Simulation summary

vdW-DF2 gives the (110) Cs<sub>2</sub>SiF<sub>6</sub> surface [Fm-3m] (film thickness 9.4 Å) a conduction band minimum below the vacuum level of 1.6 eV.
HSE06@PBE gives the (10-10) PbZnSSe surface [P6<sub>3</sub>mc] (film thickness 3.4 Å) a conduction band minimum below the vacuum level of 3.6 eV.
PBE+D3 gives the (010) ordered In<sub>0.5</sub>Ga<sub>0.5</sub>N surface [Pmc2<sub>1</sub>] (film thickness 5.8 Å) a conduction band minimum below the vacuum level of 4.2 eV.
DFT-PBEsol gives the (11-20) surface of Pb2STe [P3m1] (4.3 Å film) a conduction band minimum below the vacuum level of 3.7 eV.
DFT-HSE06 gives a two-dimensional crystal of BiSbSeTe<sub>2</sub> (remark: doubtful) a conduction band minimum below the vacuum level of 4.5 eV.
DFT-PBE gives a two-dimensional crystal of Ge<sub>3</sub>H (Br-terminated in place of the outermost H) a conduction band minimum below the vacuum level of 5.1 eV.
DFT (LDA) predicts that a two-dimensional crystal of CdCl<sub>2</sub> [P-4m2] (1 monolayer) has a conduction band minimum below the vacuum level of 4.7 eV.
DFT (LDA) gives a two-dimensional crystal of ordered MoSe<sub>0.5</sub>S<sub>1.5</sub> [Cm] (1 monolayer) (remark: doubtful) a conduction band minimum below the vacuum level of 4.0 eV.
DFT-PBE predicts that a sheet of Sb3GaSe4Te2 (remark: doubtful) has a conduction band minimum below the vacuum level of 4.6 eV.
DFT-PBE gives the (100) surface of Si2CGe [Pmn21] (10.0 Å film) a conduction band minimum below the vacuum level of 4.5 eV.
PBE+SOC predicts that the (110) cubic ZnSe surface (film thickness 12.2 Å) has a conduction band minimum below the vacuum level of 4.1 eV. As measured, it has an electron affinity of 4.12 eV ((110) face, photoemission ionisation energy minus band gap).
DFT (LDA) predicts that a two-dimensional crystal of 1T-SnSe<sub>2</sub> [P-3m1] (5L) has a conduction band minimum below the vacuum level of 5.6 eV. Experimentally, SnSe2 (P-3m1) has an electron affinity of 5.18 eV (n-type).